DFT-PBEsol gives tetragonal W8AlB3 (space group P422, #89) a volume per atom of 13 Å^3/atom.
HISS+SOC gives MgSc2HfN4 (space group P2/m) (+3% uniaxial strain along [100], other dimensions held) a computed energy gap of 1.2 eV.
DFT-HSE06 predicts that orthorhombic MgZn3STe3 (space group Amm2, #38) has a formation enthalpy of -0.7 eV/atom.
Measurements on unstrained GeSe (gamma, hexagonal layered, P63mc) find a highest zone-centre phonon of 269 cm⁻¹ (Raman spectroscopy). rVV10 gives α-GeSe (space group Pnma) (-1% uniaxial strain along [010]) (remark: without LO-TO splitting) a highest phonon wavenumber at q = 0 (without LO–TO splitting) of 211 cm⁻¹.
PET-OMat-S (machine-learned potential) predicts that orthorhombic Ni3S (space group Cmcm, #63) (+1.5% (001) biaxial strain) has a total energy per atom referenced to zero strain of 3.188 meV per atom and a mean in-plane stress (negative in compression) of 2.895 GPa.
SevenNet-0 (machine-learned potential) gives rhombohedral Cd5Se4Te (space group R3m, #160) a polycrystalline shear modulus in the Voigt-Reuss-Hill approximation of 11.73 GPa, an isotropic Young's modulus in the Voigt–Reuss–Hill (VRH) scheme of 32.17 GPa, an elastic modulus C11 of 59.35 GPa, an elastic modulus C12 of 33.31 GPa, an elastic modulus C13 of 31.10 GPa and an elastic modulus C33 of 64.74 GPa.
DFT-r2SCAN predicts that Pd3PtS4 (space group Fmmm) has a bulk modulus B_0 of 118 GPa.
optB88-vdW predicts that HfCl3Br (space group Pmn21) has a computed energy gap of 4.1 eV.
r²SCAN+D3(BJ)-ATM gives trigonal Ba2ZnF6 (space group P-3m1, #164) a low-frequency dielectric constant of 13.
DFT-PBEsol gives tetragonal FeMn4 (space group I4/m, #87) (under 12 GPa pressure) a volume per atom of 10 Å^3/atom.
DFT-HSE06 gives hexagonal LaPtCu4 (space group P-6m2, #187) a volume per atom of 17 Å^3/atom.
r²SCAN+rVV10 gives tetragonal NbBiO5 (space group P4/n, #85) a hole effective mass (harmonic mean over directions) of 2.768 m₀.